formula & space group & case & method & enthalpy of formation [eV atom⁻¹] & lab value \\
\hline
orthorhombic YFeNi & Imma, no. 74 & - & r2SCAN meta-GGA & -0.15 & - \\
hexagonal GdRu$_{3}$Si$_{2}$ & P6/mmm, no. 191 & - & r2SCAN meta-GGA & -0.68 & - \\
tetragonal SrAu$_{2}$O$_{4}$ & I4$_{1}$/a, no. 88 & - & r2SCAN+rVV10 & -1.29 & - \\
DyIr2Si & I41/amd & - & DFT (PBE) & -1.01 & - \\
tetragonal Rb$_{2}$PdCl$_{4}$ & I4/mmm, no. 139 & - & r2SCAN+rVV10 & -1.65 & - \\
orthorhombic TiWB$_{3}$ & Cmcm, no. 63 & - & DFT (PBE) & -0.79 & - \\
tetragonal NaTl$_{2}$MnF$_{6}$ & I4/mmm, no. 139 & - & r2SCAN+U & -2.55 & - \\
TiIrSi & Pnma & - & DFT (PBE) & -1.00 & - \\
ScGaCl2F4 & P1 & no spin & r2SCAN+U & -2.96 & - \\
double perovskite Ba$_{2}$EuBiO$_{6}$ & C2/m, no. 12 & - & r2SCAN meta-GGA & -2.47 & - \\
monoclinic K$_{2}$Ag$_{2}$F$_{9}$ & C2/m, no. 12 & - & r2SCAN+rVV10 & -1.75 & - \\
TlF & P213 & - & DFT (PBE) & -1.71 & TlF (orthorhombic, Pbcm): formation enthalpy = -327 kJ/mol (298 K) \\
orthorhombic Li$_{2}$CrO$_{4}$ & Ccce, no. 68 & no spin & r2SCAN+rVV10 & -2.05 & Li2CrO4 (R-3): formation enthalpy = -2.056 eV/atom (298.15 K, National Bureau of Standards evaluation of thermochemical measurements) \\
CuAu-ordered InAlAs$_{2}$ & P$\bar{4}$m2, no. 115 & - & HSE06 hybrid DFT & -0.47 & - \\
alpha-MnSO$_{4}$ & - & - & r2SCAN+U & -1.85 & formation enthalpy = -1065.2 kJ/mol, or -1.84 eV/atom (orthorhombic) \\
tetragonal BaSrZnF$_{6}$ & I4mm, no. 107 & - & r2SCAN meta-GGA & -3.64 & - \\
AuCl & P21/m & - & r2SCAN+rVV10 & -0.28 & AuCl (I41/amd): formation enthalpy = -35 kJ/mol (298 K, thermochemical tables) \\
trigonal La$_{3}$Ni$_{10}$H$_{17}$ & P$\bar{3}$1m, no. 162 & - & r2SCAN meta-GGA & -0.35 & - \\
monoclinic Y$_{2}$Bi$_{4}$Se$_{9}$ & C2/m, no. 12 & - & r2SCAN+rVV10 & -1.00 & - \\
orthorhombic Sc$_{8}$ZrTe & Cmc2$_{1}$, no. 36 & - & DFT (PBEsol) & -0.25 & - \\
tetragonal Sr$_{4}$Bi$_{2}$O & I4/mmm, no. 139 & - & r2SCAN meta-GGA & -1.71 & - \\
orthorhombic RbRhIrF$_{6}$ & Pmmm, no. 47 & - & r2SCAN meta-GGA & -1.75 & - \\
BiTeBr & P3m1 & - & r2SCAN+D4 & -0.56 & formation enthalpy = -127.2 kJ/mol (298 K, from decomposition vapour pressure data) \\
LiLa(CN2)2 & C2/c & - & r2SCAN meta-GGA & -0.85 & - \\
tetragonal Sc$_{2}$Ir$_{5}$GaB$_{2}$ & P4/mbm, no. 127 & - & r2SCAN meta-GGA & -0.91 & - \\
double perovskite ReCoSr₂O₆ & - & - & r2SCAN meta-GGA & -2.34 & - \\
BaMnSbAs & P4/nmm & - & r2SCAN meta-GGA & -0.93 & - \\
CrZnSbTe & R3m & - & r2SCAN meta-GGA & -0.15 & - \\
rhombohedral Mn$_{3}$BiSb$_{2}$ & R$\bar{3}$m, no. 166 & - & r2SCAN meta-GGA & -0.14 & - \\
tetragonal MnAlSi & P4/nmm, no. 129 & - & DFT (PBE) & -0.39 & - \\
orthorhombic PbSiS₃ & Cmce & - & r2SCAN meta-GGA & -0.74 & - \\
cubic Ca$_{3}$PbSe$_{4}$ & Pm$\bar{3}$m, no. 221 & - & r2SCAN meta-GGA & -1.90 & - \\